{"compound": "(110)-oriented B2 iron rhodium surface", "system": "12.6 Å thin film", "method": "r2SCAN meta-GGA", "net moment [μB/atom]": 2.18}
{"compound": "(110)-oriented GeSiO4 surface", "space_group": "No. 20", "system": "15.2 Å thin film", "method": "DFT (PBE)", "ionization energy [eV]": 8.23}
{"compound": "CdTiCl6", "space_group": "No. 5", "system": "nanosheet, 1 monolayer", "method": "PBE+D3(BJ)", "cleavage energy [J/m2]": 0.18}
{"compound": "ZrO2 (zirconium oxide)", "space_group": "No. 29", "system": "(100) surface, 10.6 Å thin film", "method": "r²SCAN+rVV10", "remark": "doubtful: the cells may differ in a second way, such as a distortion that only some of them made, so their differences needn't come from the stated change", "ionization energy [eV]": 7.64}
{"compound": "brownmillerite Sr2In2O5", "method": "HSE06@PBE", "calculated widest gap near the Fermi level [eV]": 2.346, "calculated gap between filled and empty levels [eV]": 2.346}
{"compound": "stishovite (silicon dioxide)", "method": "MACE-MPA-0+D3(BJ) (machine-learned potential)", "energy of formation [eV/atom]": -2.90, "experiment": "formation enthalpy -874.4 kJ/mol (stishovite, 298 K)"}
{"compound": "Al3In", "space_group": "No. 139", "method": "DFT (PBEsol)", "lattice constant a [Å]": 4.115, "lattice constant c [Å]": 8.818}
{"compound": "WMoO6", "space_group": "No. 6", "system": "neutral missing O atom (v_{O}) (site 1 of 6), supercell size: 32 atoms", "method": "rVV10", "largest shift of a host atom [Å]": 0.464}
{"compound": "TiSnSe4", "space_group": "No. 10", "system": "As at the Se position (As_{Se}) (next to 1 Sn and 2 Ti), 1 of 16 replaced", "method": "r2SCAN meta-GGA", "density of states within about 0.4 eV of the Fermi level [states/eV per atom]": 0.229}
{"compound": "B2 CoTi", "space_group": "Pm-3m", "system": "(110) surface, 10.5 Å film", "method": "r2SCAN meta-GGA", "remark": "doubtful: it includes the strain energy of another functional's geometry", "surface energy [J/m2]": 2.25}
{"compound": "MgSn5O6", "space_group": "Pmm2", "system": "sheet, 1 layer", "method": "HSE06@PBE", "remark": "doubtful", "electron affinity [eV]": 2.07}
{"compound": "Nb (niobium metal)", "method": "ADP (force field)", "volume [Å³/atom]": 17.7, "experiment": "volume 18.56 Å³/atom (diffraction)"}